Task: estimate the HSE06 result for VRh intermetallic in Cmcm.
Answer: K0 264 GPa

Q: What does SevenNet-l3i5 (machine-learned potential) give for HfZr2TiN4 (hafnium zirconium titanium nitride) in Pmmm?
A: The volume per atom is 11.6 Å3/atom.

Task: estimate the PBEsol result for GdOCl in P4/nmm.
Answer: highest spin moment of any atom 6.773 Bohr magnetons

Q: What does r²SCAN give for SrVO2 (strontium vanadium oxide) in R-3m (on the lattice of CaVO2) (remark: without LO-TO splitting)?
A: The highest-frequency Γ mode without LO–TO splitting is 507 cm-1.

Task: estimate the r²SCAN result for V3PtN in Pm-3m (remark: without LO-TO splitting).
Answer: highest-frequency Γ mode without LO–TO splitting 710 cm-1

Q: What does BEEF-vdW give for Ca2SeF2 in Fmmm?
A: The volume per atom is 18.5 Å3/atom.

Q: What does LDA give for WN (tungsten nitride) in Pm-3m (-2% biaxial strain in the (001) plane)?
A: The volume per atom is 10.9 Å3/atom.
Experiment gives unstrained WN (P-6m2) a volume of 10.23 Å³/atom (diffraction).

Task: estimate the PBEsol result for Rb2CrF4 in I4/mmm.
Answer: N(E) within ~0.2 eV of EF 0.145 states/eV per atom, electron spin polarization in an energy window around EF 100 %, isotropic shear modulus μ (Hill approximation) 16.32 GPa, polycrystalline Young's modulus (Hill) 43.32 GPa, elastic stiffness coefficient c11 66.28 GPa and elastic stiffness coefficient c12 29.20 GPa

Task: estimate the HSE06+BSE result for Ba2PbF6 in Immm.
Answer: binding energy of the lowest zero-momentum exciton 1.474 eV, lowest bright exciton energy 5.189 eV and n_BSE(589 nm) 1.724

Q: What does HSE06 give for Mo2C in P-3m1?
A: The N(E) within ~0.2 eV of EF is 0.380 states/eV per atom and the Fermi-surface average of vF is 7.715 10⁵ m/s.

Task: estimate the PBEsol result for Pb3ZnS2Se2 in R3m.
Answer: volume per atom 24.3 Å3/atom

Task: estimate the HSE06 result for AlGeTe2 in R-3m.
Answer: theoretical band gap Eg 0.00 eV

Q: What does HISS give for SrPdIn in C2/m?
A: The theoretical band gap Eg is 0.00 eV.

Task: estimate the PBEsol result for W4PdSi5 in P4/mmm.
Answer: K0 227 GPa

Q: What does PBEsol+DMFT give for ordered ZrW0.5Mo1.5 in R-3m?
A: The largest screened d-shell local moment in the paramagnetic phase is 0.042 Bohr magnetons, the largest instantaneous d-shell moment m_inst is 1.768 Bohr magnetons and the mass enhancement factor is 1.050.

Task: estimate the PET-OMat-S (machine-learned potential) result for Al4BAs3Sb2 in R3m.
Answer: K0 60 GPa

Task: estimate the r²SCAN result for PbCd3SSe3 in Pmm2.
Answer: min. optical phonon freq. at Γ (imag. as negative) 16.58 cm-1, average high-frequency dielectric constant 6.453 and n_avg (long-wavelength limit, mean over directions) 2.540

Task: estimate the r²SCAN result for CuAlSn2O6 (copper aluminum tin oxide) in R3 (at 8 GPa) (remark: without LO-TO splitting).
Answer: highest-frequency Γ mode without LO–TO splitting 717 cm-1

Task: estimate the EAM (force field) result for TiPtAl2 intermetallic in Fm-3m (remark: without LO-TO splitting).
Answer: highest-frequency Γ mode without LO–TO splitting 245 cm-1

Task: estimate the HSE06+D3 result for CBiO3 in R-3m (remark: without LO-TO splitting).
Answer: highest-frequency Γ mode without LO–TO splitting 1538 cm-1

Task: estimate the PBEsol result for SrLu2Se4 (strontium lutetium selenide) in Fd-3m.
Answer: volume per atom 30.1 Å3/atom

Task: estimate the HSE06 result for La2Pd2O5 (lanthanum palladium oxide) in P42/m (+4.5% shear strain between [001] and [110]).
Answer: theoretical minimum vertical band gap 2.968 eV

Task: estimate the HSE06 result for Ga2AlNP2 in Imm2 (-3% biaxial strain in the (001) plane).
Answer: theoretical band gap Eg 0.88 eV

Q: What does HISS give for Mg2BiSbO6 in R-3?
A: The K0 is 167 GPa.